{"compound": "6R-tantalum(IV) selenide", "system": "1.5 GPa", "method": "r2SCAN+D3(BJ)-ATM", "volume [Å³ per atom]": 21.4, "experiment": "TaSe2 (P63/mmc) at ambient pressure: volume = 21.58 Å³/atom (diffraction)"}
{"compound": "Ag2Ni2CoRh", "space_group": "Cm, monoclinic", "method": "MACE-MPA-0 (machine-learned potential)", "volume [Å³ per atom]": 13.9}
{"compound": "Co3Fe", "space_group": "P-6m2, hexagonal", "method": "rVV10", "volume [Å³ per atom]": 11.2}
{"compound": "Hf3NbC2Si2", "space_group": "P3m1", "system": "+4.5% uniaxial strain along [1-100]", "method": "r2SCAN", "volume [Å³ per atom]": 15.3}
{"compound": "ZrAgSb", "space_group": "Pnma", "method": "HSE06", "volume [Å³ per atom]": 21.1}
{"compound": "AuAg2K3As2", "space_group": "P1, triclinic", "method": "PBEsol", "volume [Å³ per atom]": 26.8}
{"compound": "WZr4", "space_group": "I4/m, tetragonal", "method": "EAM (force field)", "volume [Å³ per atom]": 21.3}
{"compound": "Ni4Pt3Ge4", "space_group": "P3m1, trigonal", "system": "ε_[0001] = +0.8%, uniaxial", "method": "MACE-MPA-0 (machine-learned potential)", "volume [Å³ per atom]": 14.5}
{"compound": "C20H16Br2", "space_group": "P-1, triclinic", "system": "4.5 GPa", "method": "HSE06+D3", "volume [Å³ per atom]": 8.6, "experiment": "C20H16Br2 (P-1) at ambient pressure: volume = 10.60 Å³/atom (133 K, diffraction)"}
{"compound": "NaBrF2", "space_group": "R-3m, rhombohedral", "system": "10 GPa", "method": "SCAN+rVV10", "volume [Å³ per atom]": 14.5}
{"compound": "C6H7N3OS", "space_group": "P2_1/c, monoclinic", "system": "2 GPa", "method": "rVV10", "volume [Å³ per atom]": 9.3, "experiment": "C6H7N3OS (P21/c) at ambient pressure: volume = 9.96 Å³/atom (294 K, diffraction)"}
{"compound": "Mn3Pt2Pd5", "space_group": "P4/mmm", "method": "PET-OMat-S (machine-learned potential)", "volume [Å³ per atom]": 15.1}